DFT results

BEEF-vdW gives tetragonal Ga3BN2P2 [P-4m2, No. 115] a V/N of 13.9 Å^3/atom.

HSE06 hybrid DFT gives orthorhombic Ir2RhAl3 [Cmmm, No. 65] ((001)-plane biaxial strain: +2%, cell clamped out of plane) (remark: without LO-TO splitting) a maximum zone-center phonon frequency (no LO-TO splitting) of 346 cm^-1.

DFT (PBEsol) gives cubic MgTiRhTl [F-43m, No. 216] a B0 of 128 GPa.

HSE06 hybrid DFT predicts that orthorhombic BaLaCuS3 [Cmcm, No. 63] has a calculated direct gap Eg,dir of 2.526 eV.

DFT (PBEsol) predicts that cubic La3AlS [Pm-3m, No. 221] has a Poisson's ratio (Voigt–Reuss–Hill average) of 0.289, a vL (polycrystal) of 4.355 km s⁻¹, a speed of sound (shear waves, polycrystal) of 2.373 km s⁻¹ and a ΘD (elastic) of 249.2 K.

HSE06 hybrid DFT predicts that tetragonal Zr2FeHg [P4/mmm, No. 123] (remark: doubtful: it relaxed to a cell whose proportions differ from the given one's by over 8%) has a V/N of 19.6 Å^3/atom.

DFT (PBEsol) predicts that tetragonal W4RhAl5 [P4/m, No. 83] has a wavenumber of the lowest-lying optical phonon at the Brillouin zone centre (negative if imaginary) of 59.86 cm^-1.

r2SCAN meta-GGA gives Ruddlesden-Popper Ba2ZrO4 (P = 9 GPa) a V/N of 15.9 Å^3/atom. Experiment gives Ba2ZrO4 (I4/mmm) at ambient pressure a volume of 17.16 Å³/atom (diffraction).

HSE06 hybrid DFT predicts that Mg7Se2Te5 [R3m] has a calculated band gap Eg of 2.71 eV.

SevenNet-l3i5 (machine-learned potential) predicts that tetragonal Sr4Sb2O [I4mm, No. 107] has a B0 of 37 GPa.

DFT (PBEsol) predicts that tetragonal K3AuI2 [I4/mmm, No. 139] has a V/N of 41.1 Å^3/atom.

r2SCAN meta-GGA predicts that tetragonal CaMgCu [I4mm, No. 107] has an intrinsic resistivity at 300 K of 15.3 uOhm cm.